At the HSE06+D3(BJ) level, TaSeS (P-3m1) (lattice fixed to that of ZrSeS) shows a calculated band gap of 0.00 eV. When unstrained TaSeS (phase not stated) is measured, the band gap is 0 eV (a metal, no gap). At the TPSS level, Mo4IrPt2Ni (Amm2) shows a density of states within about 0.2 eV of the Fermi level of 0.968 states/eV per atom. According to HSE06+D3(BJ), C6H4ClNO (P21) ((100)-plane biaxial strain: -1%) has a calculated smallest direct gap of 2.106 eV. At the HSE level, Rb2TeCl4Br2 (I4/mmm) shows a calculated band gap of 2.98 eV. At the DFT-LDA level, CAl4F6O (R3m) (remark: doubtful) shows an electron effective mass of 2.50 electron masses. According to PET-OMat-S+D3(BJ) (machine-learned potential), Au3VSSe3 (R3m) (remark: without LO-TO splitting) has a highest zone-center phonon of 358 cm⁻¹. According to MACE-MPA-0 (machine-learned potential), BaSr2CaSn2Ti2O12 (R3m) has a formation energy of -2.78 eV per atom. According to PET-OMAD-S (machine-learned potential), CaNa2Se2 (P-3m1) has a bulk modulus of 34 GPa. According to rigid-ion Morse (force field), Ba2SrSn2O7 (I4/mmm) has a bulk modulus of 118 GPa. According to HSE, Sr2Bi2O2Se3 (C2/m) (-3% biaxial strain in the (001) plane) has a calculated smallest direct gap of 1.942 eV, an energy relative to the unstrained cell of 14.40 meV/atom and a mean in-plane stress, positive in tension of -3.199 GPa. At the r²SCAN level, Sn5Ge10Pb (P3m1) shows a volume of 27.7 Å³ per atom. At the mBEEF level, Ca4Sn3O10 (I4/mmm) shows an electron effective mass of 0.34 electron masses. According to GGA-PBEsol, ordered Zr0.75Ti0.25O2 (I-42m) ((001)-plane biaxial strain: +1.6%) has a volume of 11.2 Å³ per atom. According to r²SCAN, FeCo2B4 (Immm) has a magnetic moment of 0.37 μB per atom. According to rev-vdW-DF2, Sn3Si5C6Ge2 (P3m1) (+1.6% biaxial strain in the (0001) plane, other dimensions held) has a density of states within about 0.4 eV of the Fermi level of 0.130 states/eV per atom, an energy relative to the unstrained cell of 6.259 meV/atom and a mean in-plane stress, positive in tension of 4.114 GPa. According to GGA-PBEsol, LaNiRhSn2 (P4/nmm) (-4.5% (001) biaxial strain, out-of-plane dimension fixed) (remark: doubtful) has a density of states within about 0.2 eV of the Fermi level of 0.485 states/eV per atom. At the r²SCAN level, rock-salt scandium monoantimonide shows a bulk modulus of 71 GPa. In experiments on it, the bulk modulus is 58 GPa (powder, synchrotron X-ray diffraction under pressure). According to vdW-DF2, In2Al4AsPSb4 (Cm) (+3.38% shear strain between [001] and [010]) (remark: doubtful: the k-mesh, or the interpolation on it, may be too coarse) has an energy relative to the unstrained cell of 2.247 meV/atom and a shear stress of 0.755 GPa. At the AM05 level, bcc palladium shows a density of states within about 0.2 eV of the Fermi level of 1.298 states/eV per atom and a mean Fermi velocity of 4.721 10⁵ m/s. At the r²SCAN level, MnRu2Ga (R-3m) (-0.75% biaxial strain in the (10-10) plane) shows a volume of 13.1 Å³ per atom. At the r²SCAN-L level, PtPd2Al (Fmmm) (remark: doubtful: it includes the strain energy of another functional's geometry) shows a formation energy of -0.63 eV per atom. According to DFT-LDA, Pd6NiBi (P4/mmm) (-2% uniaxial strain along [001]) has a volume of 14.7 Å³ per atom. At the HSE level, BaMnS2O8 (R-3) shows a magnetic moment of 0.42 μB per atom. At the PET-OMat-S (machine-learned potential) level, W2PdPtNi2 (P4mm) shows an elastic constant C44 of 117.9 GPa, a Poisson's ratio (Hill average) of 0.340, a longitudinal speed of sound in a polycrystal of 4.694 km/s, a transverse speed of sound in a polycrystal of 2.309 km/s and an elastic Debye temperature of 320.1 K.